NaCeSe2 [R-3m], (11-20) surface plane, 12.7 Å thick film by PBEsol → maximum atom-resolved spin moment 1.002 μ_B
rhombohedral aluminum carbide, substitutional Ge impurity at the C site (5-fold site), 1/27 substitution by DD-RSH-CAM → computed widest DOS gap near the Fermi level E_F 1.361 eV, computed highest occupied to lowest unoccupied eigenvalue gap 1.361 eV [observed: undoped Al4C3 (R-3m): band gap 2.3 eV (single crystal, optical absorption)]
Ni3CuAl2 [Cmmm], neutral Al vacancy, 36-atom cell by r2SCAN → average outward displacement of the defect's nearest neighbors -0.035 angstrom, displacement d_max of the most displaced host atom 0.212 angstrom
Ta3Nb2VC6 [C2/m], neutral vacant Nb site, 36-atom cell, chemical potentials of the pure elements by r²SCAN+SOC → formation enthalpy 4.00 eV
tantalum phosphide [I4_1md], substitutional Te impurity at the P site, 1/18 substitution by PET-OMAD-S (machine-learned potential) → substitutional energy 2.79 eV
Sb6S3Se2Te4 [Cm] by HSEsol → computed band-gap energy 0.48 eV
Mg2CoSn [P63/mmc], (0001) surface, 8.6 Å film by r2SCAN → specific surface energy 0.88 J/m²
K2HgSeTe [P21/m] by r²SCAN+D3(BJ)-ATM → atomic volume 36.6 Å^3/atom
BaSrSbI [R3m], (11-20) surface plane, 9.8 Å thick film by MS1 (remark: doubtful: it includes the strain energy of another functional's geometry) → specific surface energy 0.49 J/m²
La4Sc, (110) thin film, film thickness ~8 Å, {100}-oriented with respect to the parent cubic axes, Lu in place of the outermost La by vdW-DF-cx → DOS near E_F (about ±0.2 eV) 2.210 states/eV per atom
PtAu3 [Pmm2] by r2SCAN → DOS near E_F (about ±0.4 eV) 0.407 states/eV per atom
La2PdCu [Amm2], (010) surface plane, 5.9 Å thick film by PBEsol → specific surface energy 1.09 J/m²
V6PtNi [Pm-3], substitutional Li impurity at the Ni site, 1/4 substitution by SCAN+rVV10 → DOS near E_F (about ±0.4 eV) 1.095 states/eV per atom
Sr2Ir4InGe3 [P-4m2], neutral vacant Ir site (site 2 of 3), 30 atoms/cell by optB88-vdW → DOS near E_F (about ±0.4 eV) 0.474 states/eV per atom
Sr3RhN3 [P6_3/m], substitutional Ga impurity at the Rh site, 1/4 substitution by PET-OMat-S (machine-learned potential) → substitutional energy -1.10 eV
magnesium aluminate [R3m] by PBEsol → atomic volume 9.5 Å^3/atom [observed: MgAl2O4 (Fd-3m): volume 9.87 Å³/atom (diffraction)]
ThTa2O7 [P-1], neutral vacant O site (site 4 of 7), 40-atom cell, chemical potentials of the pure elements by MACE-MPA-0 (machine-learned potential) → formation enthalpy 5.22 eV
Sr4GeSeI2 [P2/m], neutral vacant Ge site, 32 atoms/cell by AM05 → computed widest DOS gap near the Fermi level E_F 0.551 eV, computed highest occupied to lowest unoccupied eigenvalue gap 0.000 eV
ZrS2Br2 [P-1], nanosheet, layer number N = 1 by r²SCAN+D3(BJ) → cleaving energy 0.23 J/m²
zincblende beryllium telluride, substitutional Pd impurity at the Be site, 1/27 substitution by r2SCAN → a-axis length 5.674 angstrom, average distance from the dopant site to its 4 nearest neighbors 2.613 angstrom, volume change per atom 0.815 %
ZrTa4C5 [I4/mmm], substitutional W impurity at the Ta site (site 2 of 2), 1/20 substitution by SCAN+rVV10 (remark: doubtful: it includes the strain energy of another functional's geometry) → substitutional energy 1.95 eV
Cu4Si [I4/m], (110) surface plane, 7.9 Å thick film by r²SCAN-L → DOS near E_F (about ±0.2 eV) 0.326 states/eV per atom
Mg6Zn2SeS5Te2 [Fmm2] by HSE06 → density 3.243 g/cm^3, average nearest-neighbor distance 2.478 angstrom, a-axis length 8.213 angstrom, b 8.309 angstrom, lattice parameter c 23.14 angstrom, average distance from Se to its 4 nearest neighbors 2.559 angstrom
BiSO [I4/mmm], (100) surface plane, 7.8 Å thick film by HSEsol+SOC → computed band-gap energy 1.45 eV